Crystal & Space group & Functional & V/N [Å3/atom] & experiment \\
\hline
hexagonal lead(II) telluride & No. 194 & LDA & 40 & PbTe (Fm-3m): volume = 33.60 Å³/atom (diffraction) \\